DFT results

monoclinic Y6BiSb2As3 (space group C2/m) by r²SCAN+rVV10 -> volume 27.1 Å³ per atom
orthorhombic LuCuB5O10 (space group Ibam) by r²SCAN+U -> volume 9.7 Å³ per atom [measured: LuCuB5O10 (Iba2): volume = 9.70 Å³/atom (diffraction)]
orthorhombic TlCuPaS3 (space group Cmcm) by r²SCAN -> volume 24.6 Å³ per atom
Ba2Au3ZnSn4 (space group P-4m2) by r²SCAN -> volume 26.1 Å³ per atom
hexagonal TcIr (space group P-6m2) by r²SCAN -> volume 14.1 Å³ per atom
monoclinic VPO4 (vanadium(III) orthophosphate) (space group Cc) by r²SCAN+U -> volume 9.9 Å³ per atom [measured: VPO4 (Cmcm): volume = 10.65 Å³/atom (diffraction)]
trigonal CdAm6Si2S14 (space group P3) by r²SCAN -> volume 22.1 Å³ per atom
Rb2UNp2S6 (space group C2/m) by r²SCAN+rVV10 -> volume 30.7 Å³ per atom